- Cu (Fm-3m), at 1.5 GPa: PBEsol lattice constant a 3.554 Å, ρ 9.402 g/cc, average nearest-neighbour interatomic distance 2.513 Å, shortest Cu–neighbor distance in the first coordination shell 2.513 Å, longest Cu bond length in the first coordination shell 2.513 Å, volumetric strain -0.856 % [experiment: Cu (fcc, Fm-3m) at ambient pressure: a = 3.615 Å (precise measurement), density 8.9 g/cm³]
- rhombohedral GeSiC2 (R3m, no. 160), +1% isotropic strain within the (0001) plane: PBEsol (remark: without LO-TO splitting) highest optical phonon frequency at Γ 921 cm^-1
- zinc-blende beryllium sulfide: LDA average volume per atom 13.8 Å³ per atom
- cubic cesium auride (Pm-3m, no. 221), -3.6% [001] uniaxial strain, lateral dimensions fixed: HSE06@PBE calculated band gap 0.92 eV [experiment: unstrained CsAu (Pm-3m): optical gap 2.6 eV (optical absorption)]
- MoP (P-6m2), at 4 GPa: AM05 product of resistivity and electron mean free path in the ab plane 12.31 10⁻¹⁶ Ω m², ρ × λ parallel to the c axis 8.850 10⁻¹⁶ Ω m²
- tetragonal TiHfC2 (I41/amd, no. 141): r²SCAN average volume per atom 11.4 Å³ per atom
- trigonal ZnMgSe2 (P3m1, no. 156), (0001) biaxial strain, ε_∥ = -1.5%, ε_⊥ = 0: LDA calculated band gap 1.68 eV
- hexagonal boron nitride (P-6m2, no. 187), +3% isotropic strain within the (0001) plane: GW (G0W0@PBE) calculated minimum vertical band gap 5.750 eV [experiment: BN (hexagonal (h-BN), P63/mmc): smallest direct gap 6.45 eV (film, doped, 300 K, photocurrent excitation spectroscopy)]
- antifluorite sodium oxide, -3% axial strain in the [001] direction: PBE (remark: doubtful) hole conductivity effective mass (directional harmonic mean) 1.378 m_0
- hcp titanium: PBEsol Debye temperature from elastic constants 402.2 K [experiment: Debye temperature 403 K (polycrystal, from elastic constants, from room-temperature ultrasonic velocities)]
- trigonal HgMgSe2 (P3m1, no. 156): PBEsol (remark: without LO-TO splitting) highest optical phonon frequency at Γ 270 cm^-1
- rhombohedral AlBAs2 (R3m, no. 160): PBEsol (remark: without LO-TO splitting) highest optical phonon frequency at Γ 633 cm^-1